DFT results

[r2SCAN+U, scaled to measurement] Ba4MgO30Ta10 [Imm2]: photoluminescence (PL) emission energy of divalent manganese from r2SCAN with a Hubbard U correction = 2.01 eV
[r2SCAN] Zr2Zn3Ga3 [Pmmm]: crystallographic density Dx = 7.43 g/cm^3, decomposition energy (negative if stable) = -16 meV per atom, cohesive energy (E_coh) = 3.55 eV atom⁻¹, total DOS at the Fermi energy = 0.23 per eV per atom
[PBEsol] NRe2 [P6_3/mmc]: volume = 11.3 Å³ per atom
[r2SCAN] Ba2CuZn [Amm2]: compression modulus = 12 GPa
[r2SCAN+rVV10] As2Ba2Sn [P2_1/c]: compression modulus = 37 GPa
[r2SCAN] Ca3N3Ni4Si4 [I4/mmm]: crystallographic density Dx = 4.38 g/cm^3, decomposition energy (negative if stable) = 31 meV per atom, cohesive energy (E_coh) = 5.07 eV atom⁻¹, total DOS at the Fermi energy = 0.26 per eV per atom
[r2SCAN] Bi7InO72V24 [C2]: E_f = -2.27 eV atom⁻¹
[r2SCAN] ZnScCrS4 [Imma]: compression modulus = 87 GPa
[LDA] Hf3SnN [Cmcm]: elastic shear modulus = 60 GPa, modulus of elasticity = 161 GPa
[HSE06] CaO3Sn [Pnma]: computed lowest direct bandgap = 4.29 eV, computed band gap with SOC = 4.19 eV; vs experiment: band gap 4.6 eV (powder, diffuse reflectance)
[r2SCAN] BPd3 [Pnma]: net magnetic moment μ = 0.00 Bohr magnetons per atom
[r2SCAN+U] CrDyO3 [Pnma]: volume = 10.9 Å³ per atom; vs experiment: volume 10.97 Å³/atom (diffraction)
[the study of adsorption in HSE06 (starting from r2SCAN's structures)] Y2SiTe [R-3m], (10-14) surface (remark: at this coverage): HSE06 adsorption energy of C = 2.83 eV
[an optimally tuned hybrid (PBE-based)] AuCsNa2S2 [Pnnm]: tuned short-range Hartree–Fock exchange fraction = 35.8 %, spread of the Wannier function used for tuning = 3.01 Å²
[HSE06] BeCu2SnTe4 [Pc]: computed band gap = 0.72 eV
[derived from a search for surface states (r2SCAN)] wurtzite GaN [P6_3mc] (remark: may differ on a face or cut of like energy): semilocal Eg(surface)/Eg(bulk) = 88 %